Calculated properties

Zn(HSeO3)2·4H2O (C2/c) | r2SCAN+rVV10 | formation energy per atom -1.07 eV atom⁻¹
monoclinic Cs2Sn2Te2Se (C2/m, #12) | r2SCAN+rVV10 | effective mass of electrons along the crystallographic b axis 1.3 m₀ | electron eff. mass (12° off the (100) normal) 1.6 m₀ | effective mass m_n* for electrons 12° away from the c axis 4.6 m₀
rhombohedral ZnAlF6 (R-3, #148) | r2SCAN | formation energy per atom -2.81 eV atom⁻¹
monoclinic Ba4TbPd3O12 (C2/m, #12) | r2SCAN | formation energy per atom -2.03 eV atom⁻¹
rhombohedral Cs4CdF6 (R-3c, #167) | r2SCAN | mean atoms-in-molecules (AIM) basin volume for Cs 35.2 Å3 | mean atoms-in-molecules (AIM) basin volume for Cd 13.9 Å3 | mean atoms-in-molecules (AIM) basin volume for F 16.6 Å3
monoclinic Mg2Pd2Si3 (C2/m, #12) | r2SCAN | ⟨q_Bader⟩(Mg) 1.62 e | ⟨q_Bader⟩(Pd) -1.40 e | ⟨q_Bader⟩(Si) -0.15 e
monoclinic V2P2O7 (C2/m, #12) | r2SCAN+U | single-crystal elastic constant C44 108 GPa | single-crystal elastic constant C55 92.2 GPa | single-crystal elastic constant C66 57.7 GPa | single-crystal elastic constant C15 -20.7 GPa | single-crystal elastic constant C25 39.1 GPa | single-crystal elastic constant C35 15.8 GPa
tetragonal bilayer Ruddlesden–Popper La3Ni2O7 | r2SCAN+U | volume 12.5 Å3/atom; vs experiment: La3Ni2O7 (Cmcm): volume = 12.56 Å³/atom (diffraction)
trigonal RbPbIrBr6 (P-31c, #163) | r2SCAN+rVV10 | energy above the ground-state hull 88 meV/atom | crystal binding energy relative to isolated atoms 3.17 eV atom⁻¹ | ρ_calc 5.08 g cm⁻³ | formation energy with SOC -0.867 eV atom⁻¹
La2OsAgC (P4/mmm) | r2SCAN | density of states at the Fermi level 0.48 per eV per atom
Ho2FeGa8 (P4/mmm) | r2SCAN | largest local spin moment inside an atomic sphere, neglecting 4f moments 2.02 Bohr magnetons
trigonal Cs3Cu2MnCl9 (P-3m1, #164) | r2SCAN+U+rVV10 | calculated energy gap E_g in the insulating spin channel 3.74 eV
C13H14N4O4 (P-1) | r2SCAN+rVV10 | m_e* 8.60 m₀
tetragonal BaBiTe2F (P4/nmm, #129) | r2SCAN+rVV10 | energy above the ground-state hull 43 meV/atom | crystal binding energy relative to isolated atoms 3.92 eV atom⁻¹ | ρ_calc 6.56 g cm⁻³ | formation energy with SOC -1.757 eV atom⁻¹
Li4Ra3As4 (Immm) | r2SCAN+rVV10 | calculated VBM–CBM gap 0.36 eV
half-Heusler TiNiPb (F-43m, #216) | r2SCAN | Pb 6p orbital occupancy per atom 3.2 | occupied Pb 6p band center relative to the valence band maximum -2.74 eV
hexagonal Sc5In3 (P6_3/mcm, #193) | r2SCAN | ε_2^inter(0.5 eV) 53 | ε_2^inter(0.75 eV) 38 | ε_2^inter(1 eV) 34 | ε_2^inter(1.25 eV) 31 | ε_2^inter(1.5 eV) 24 | ε_2^inter(2 eV) 12
monoclinic Pd8SnBi2 (C2/m, #12) | r2SCAN | single-crystal elastic constant C44 39.3 GPa | single-crystal elastic constant C55 19.1 GPa | single-crystal elastic constant C66 37.2 GPa | single-crystal elastic constant C15 -3.9 GPa | single-crystal elastic constant C25 -2.6 GPa | single-crystal elastic constant C35 13.9 GPa
monoclinic P (Pm, #6) | HSE06 | calculated E_g (direct) 2.17 eV | calculated E_g^SOC 1.68 eV; vs experiment: P (black phosphorus (orthorhombic layered), Cmce): band gap = 0.29 eV (2 K, photoluminescence); P (black phosphorus (orthorhombic), Cmce): band gap = 0.33 eV (4.4 K, scanning tunneling spectroscopy)
BaAg2TeSe4 (I222) | r2SCAN+rVV10 | ε_2^inter(3 eV) 10 | ε_2^inter(5 eV) 6.7
monoclinic C22H28F2O9 (C2, #5) | r2SCAN+rVV10 | single-crystal elastic constant C11 22.0 GPa | single-crystal elastic constant C12 10.2 GPa | single-crystal elastic constant C13 14.0 GPa | single-crystal elastic constant C22 16.0 GPa | single-crystal elastic constant C23 12.1 GPa | single-crystal elastic constant C33 28.5 GPa
tetragonal CoAl5 (I4/mcm, #140) | r2SCAN | mean atoms-in-molecules (AIM) basin volume for Co 30.6 Å3 | mean atoms-in-molecules (AIM) basin volume for Al 12.2 Å3
cubic Na2MoO3(SeO3) (P2_13, #198) | r2SCAN | calculated VBM–CBM gap 4.04 eV
orthorhombic Ca3Pd4Sn4 (Immm, #71) | r2SCAN | ε_2^inter(3 eV) 6.9 | ε_2^inter(5 eV) 5.7